Simulation summary

Formula; Symmetry; Method; Result; lab value
KCu2VS4; Ama2, #40; r2SCAN; "electronic contribution to the dielectric constant 5.59; ε_0 − ε_∞ 4.90; refractive index 2.36; birefringence δ 0.294; sub-bandgap reflectance 0.164; α_el 25.6 Å³ per formula unit"; -
Ag2GaAlS4; I-4; r2SCAN; "electronic contribution to the dielectric constant 5.72; ε_0 − ε_∞ 2.57; refractive index 2.39; birefringence δ 0.069; sub-bandgap reflectance 0.168; α_el 24.9 Å³ per formula unit"; -
Tl2SnCl6; Fm-3m; HSE06; "electronic contribution to the dielectric constant 3.64; refractive index 1.91; birefringence δ 0.000; sub-bandgap reflectance 0.098; α_el 26.9 Å³ per formula unit"; refractive index 1.886 (powder, at 589 nm, grain immersion in white light)
NbVF6; P-1; HSE06; "electronic contribution to the dielectric constant 2.87; refractive index 1.69; birefringence δ 0.062; sub-bandgap reflectance 0.066; α_el 10.6 Å³ per formula unit"; -
BaFeSn2F8; P-1, #2; HSE06; "electronic contribution to the dielectric constant 2.86; refractive index 1.69; birefringence δ 0.066; sub-bandgap reflectance 0.066; α_el 17.8 Å³ per formula unit"; -
rubidium tetrafluoroaurate(III); I4/mcm, #140; HSE06; "electronic contribution to the dielectric constant 2.18; refractive index 1.48; birefringence δ 0.054; sub-bandgap reflectance 0.037; α_el 7.67 Å³ per formula unit"; -
magnesium chromate(VI); Cmcm, #63; r2SCAN; "electronic contribution to the dielectric constant 3.49; ε_0 − ε_∞ 3.90; refractive index 1.87; birefringence δ 0.107; sub-bandgap reflectance 0.092; α_el 7.83 Å³ per formula unit"; -
rubidium perbromate; Pnma, #62; HSE06; "electronic contribution to the dielectric constant 2.30; refractive index 1.52; birefringence δ 0.002; sub-bandgap reflectance 0.042; α_el 7.82 Å³ per formula unit"; -
Tm2ZnS4; Pnma; r2SCAN; "electronic contribution to the dielectric constant 5.49; ε_0 − ε_∞ 7.61; refractive index 2.34; birefringence δ 0.018; sub-bandgap reflectance 0.161; α_el 23.1 Å³ per formula unit"; -
C8H6N6NiZn; C2/c, #15; HSE06; "electronic contribution to the dielectric constant 2.45; refractive index 1.57; birefringence δ 0.127; sub-bandgap reflectance 0.049; α_el 22.1 Å³ per formula unit"; -
monoclinic tungstia; P2_1/c, #14; r2SCAN; "electronic contribution to the dielectric constant 5.32; ε_0 − ε_∞ 81.4; refractive index 2.31; birefringence δ 0.318; sub-bandgap reflectance 0.156; α_el 7.56 Å³ per formula unit"; electronic permittivity 5 (300 K), refractive index 2.5 (single crystal, 298 K, mean of principal indices, modified Chaulnes method), size of the birefringence 0.42 (single crystal, 298 K, maximum birefringence, modified Chaulnes method)
Cu3NbTe2Se2; Cmm2, #35; HSE06; "electronic contribution to the dielectric constant 7.47; refractive index 2.73; birefringence δ 0.142; sub-bandgap reflectance 0.215; α_el 31.2 Å³ per formula unit"; -
diaboleite (Pb2Cu(OH)4Cl2); -; HSE06; "electronic contribution to the dielectric constant 3.63; refractive index 1.91; birefringence δ 0.116; sub-bandgap reflectance 0.097; α_el 20.7 Å³ per formula unit"; refractive index 1.98 (diaboleite, single crystal)
Y3Sb5O12; I-43m, #217; r2SCAN; "electronic contribution to the dielectric constant 4.61; ε_0 − ε_∞ 13.4; refractive index 2.15; birefringence δ 0.000; sub-bandgap reflectance 0.133; α_el 40.9 Å³ per formula unit"; -
Co2FeGeO6; R3, #146; r2SCAN+U and HSE06; "electronic contribution to the dielectric constant 5.27; ε_0 − ε_∞ 7.88; refractive index 2.30; birefringence δ 0.062; sub-bandgap reflectance 0.155; α_el 13.5 Å³ per formula unit"; -
ZnGaAlTe4; I-4; HSE06; "electronic contribution to the dielectric constant 7.89; refractive index 2.81; birefringence δ 0.015; sub-bandgap reflectance 0.226; α_el 35.2 Å³ per formula unit"; -
Sc2AlCrO6; R3, #146; r2SCAN+U and HSE06; "electronic contribution to the dielectric constant 4.12; ε_0 − ε_∞ 10.2; refractive index 2.03; birefringence δ 0.052; sub-bandgap reflectance 0.116; α_el 12.4 Å³ per formula unit"; -
TiO(SeO4); C2/c, #15; HSE06; "electronic contribution to the dielectric constant 3.77; refractive index 1.94; birefringence δ 0.232; sub-bandgap reflectance 0.102; α_el 10.5 Å³ per formula unit"; -
MnIn2Se2S2; C2; r2SCAN+rVV10 and PBEsol+U; "electronic contribution to the dielectric constant 6.77; ε_0 − ε_∞ 3.20; refractive index 2.60; birefringence δ 0.064; sub-bandgap reflectance 0.198; α_el 28.7 Å³ per formula unit"; -
Sr2MgAs2; Cmc2_1, #36; HSE06; "electronic contribution to the dielectric constant 7.33; refractive index 2.71; birefringence δ 0.043; sub-bandgap reflectance 0.212; α_el 23.1 Å³ per formula unit"; -
ZnInAlSe4; I-4; r2SCAN and r2SCAN+rVV10; "electronic contribution to the dielectric constant 6.34; ε_0 − ε_∞ 2.96; refractive index 2.52; birefringence δ 0.010; sub-bandgap reflectance 0.186; α_el 26.9 Å³ per formula unit"; -
lithium cesium chromate; P2_1/c, #14; HSE06; "electronic contribution to the dielectric constant 2.69; refractive index 1.64; birefringence δ 0.018; sub-bandgap reflectance 0.059; α_el 10.5 Å³ per formula unit"; -
InGa2F9; P321, #150; HSE06; "electronic contribution to the dielectric constant 2.16; refractive index 1.47; birefringence δ 0.023; sub-bandgap reflectance 0.036; α_el 10.1 Å³ per formula unit"; -
SrAu2SnS4; I222; HSE06; "electronic contribution to the dielectric constant 5.94; refractive index 2.44; birefringence δ 0.326; sub-bandgap reflectance 0.175; α_el 29.6 Å³ per formula unit"; -